Calculated properties

Formula, Space group, Case, Functional, Remark, Result, experiment
TiTaC2, R-3m, -, r2SCAN, -, density 9.86 g/cm^3; signed distance to the hull of all other phases (positive above) 10 meV per atom; atomisation energy per atom 7.86 eV per atom; DOS(EF) 0.28 per eV per atom, -
AgBaSeF, "P4/nmm, No. 129", (102)-oriented surface, r2SCAN+rVV10, -, VBM depth below vacuum 3.96 eV, -
Sb₂O₃, "Fd-3m, No. 227", (111)-oriented surface, r2SCAN, -, surface energy per unit area 0.10 J/m2, -
HfWSi, Pnma, -, "Ziman's formula (on r2SCAN's electron-phonon coupling, with PBEsol's spin-orbit correction)", -, "relative temperature coefficient of the electron-phonon resistivity, d(ln ρ)/dT, at room temperature 0.373 % per K", -
β-Nb₂N, "P-31m, No. 162", (20-21)-oriented surface, PBEsol, -, vacuum work function 3.52 eV, -
Al₂TaHf₃C₂, "P3m1, No. 156", -, r2SCAN, -, density 10.40 g/cm^3; signed distance to the hull of all other phases (positive above) 40 meV per atom; atomisation energy per atom 6.93 eV per atom; DOS(EF) 0.31 per eV per atom, -
ZrCaAs₂, "R-3m, No. 166", -, r2SCAN+rVV10, -, G 53 GPa; modulus of elasticity in tension 130 GPa, -
B2 TiC, -, -, r2SCAN, -, atomic volume 9.9 Å3/atom, TiC (Fm-3m): volume = 10.13 Å³/atom (diffraction)
Bi₃SbO₇, "P-1, No. 2", -, r2SCAN, -, net magnetic moment μ 0.00 μ_B/atom, -
Pd₃BaSb₂, "C2/m, No. 12", -, "r2SCAN+rVV10, for the best-conducting or the mean polarisation", above a zero of ε1 at 2.90 eV that is too damped to count, lowest plasmon resonance energy (max-conductivity or avg. polarization) 12.26 eV, -
Cd₃Zr₅, "P4/mmm, No. 123", -, r2SCAN, -, atomic volume 22.1 Å3/atom, -
CuPt2S4, Fd-3m, -, r2SCAN, -, G 39 GPa; modulus of elasticity in tension 106 GPa, -
TiThO₄, "I4₁/a, No. 88", -, the RPA on formation and cohesion (on r2SCAN's orbitals), from hcp Ti, RPA energy of formation ΔEf -3.59 eV per atom, -
CoBaCsF₆, "F-43m, No. 216", -, r2SCAN+U, -, theoretical bandgap energy 3.76 eV, -
Fe₂CsAs₂, "I4/mmm, No. 139", -, "r2SCAN+DMFT at 600 K with no U on the anions and a fixed double counting, paramagnetic, from the conductivity under 0.5 eV", "as a metal, which may be false", DMFT plasma energy from the partial conductivity sum rule with a cutoff of 0.5 eV 2.22 eV, -
Ca2ZrN2, P-3m1, -, r2SCAN+rVV10, -, density 3.85 g/cm^3; signed distance to the hull of all other phases (positive above) 59 meV per atom; atomisation energy per atom 5.41 eV per atom; DOS(EF) 0.34 per eV per atom, -
Ti₂Sc₂N₃, "C2/m, No. 12", -, "r2SCAN, Reuss's bound at 300 K", -, bulk modulus in the Reuss approximation at room temperature from the r2SCAN meta-GGA 181.6 GPa, -
Ru₃GdB₂, "P6/mmm, No. 191", -, r2SCAN, -, E_form -0.48 eV per atom, -
Al₅CuZr₂, "Pbam, No. 55", -, r2SCAN, -, E_form -0.53 eV per atom, -
orthorhombic Ca₂Ge, -, -, r2SCAN+rVV10, -, atomic volume 27.4 Å3/atom, Ca2Ge (P63mc): volume = 31.39 Å³/atom (diffraction)
Ag2CuSbS4, I-4, -, r2SCAN, -, net magnetic moment μ 0.00 μ_B/atom, -
Mn₅C₂, "C2/c, No. 15", -, r2SCAN+rVV10, -, compression modulus 145 GPa, -
LiCuV2O6, R3, "temperature: 300, bands: hse06, carriers: electrons, doping: 19", "AMSET without the carriers' screening of phonons (r2SCAN's bands fitted to HSE06's, with spin-orbit coupling)", -, "n-type Seebeck coefficient S (10¹⁹ cm⁻³, 300 K, AMSET) -528 μV/K; peak n-type thermoelectric power factor S²σ at room temperature from AMSET 16.3 μW/(cm K²); maximum n-type power factor along the best axis at room temperature (AMSET) 23.6 μW/(cm K²); AMSET n-type PF_best/PF_worst at room temperature and the optimal doping for the best axis 13.4; peak n-type ZT at room temperature with an assumed lattice thermal conductivity 0.44", -
O'3-NiNaO₂, -, temperature: 300, Boltzmann equation in r2SCAN+U, -, mode-averaged phonon linewidth normalized by frequency at room temperature in r2SCAN with a Hubbard U correction 1.6 %; fraction of the lattice thermal conductivity from wave-like tunneling at room temperature in r2SCAN with a Hubbard U correction 1.25 %, -